Calculations on monoclinic S5SeSn3 [Cm] with PBE+D3(BJ) yield a V/N of 23.1 A^3/atom. With GFN1-xTB (tight binding), we obtain for rhombohedral Co3NiSi4 [R3] a V/N of 11.7 A^3/atom. With PET-MAD-S 1.6 (machine-learned potential), we obtain for tetragonal Au6Hf3In6Zr [I-42m] a V/N of 19.7 A^3/atom. Calculations on trigonal HfTe2 [P-3m1] with PBE+D3(BJ) yield a V/N of 28.6 A^3/atom. With PET-OMat-S (machine-learned potential), we obtain for orthorhombic CoScSi [Fmmm] a V/N of 14.7 A^3/atom. With DFT-PBE, we obtain for trigonal AuCuSn2 [P-3m1] a V/N of 21.5 A^3/atom. With DFT (LDA), we obtain for orthorhombic CoNiSi4 [Pmmn] a V/N of 12.3 A^3/atom. Calculations on rhombohedral Bi2LiNaO6 [R32] with DFT (r2SCAN) yield a V/N of 12.6 A^3/atom. With PET-OMAD-S (machine-learned potential), we obtain for rhombohedral Sb [R-3m] a V/N of 29.8 A^3/atom. Experimentally, Sb (R-3m) has a volume of 30.21 Å³/atom (299 K, diffraction). With DFT-PBE, we obtain for monoclinic KNa3Se2 [C2/m] a V/N of 30.2 A^3/atom. With GFN1-xTB (tight binding), we obtain for zincblende GeSi [F-43m] a V/N of 23.1 A^3/atom. With DFT-PBE, we obtain for hexagonal PbPt a V/N of 23.1 A^3/atom. As measured, it has a volume of 21.49 Å³/atom (diffraction).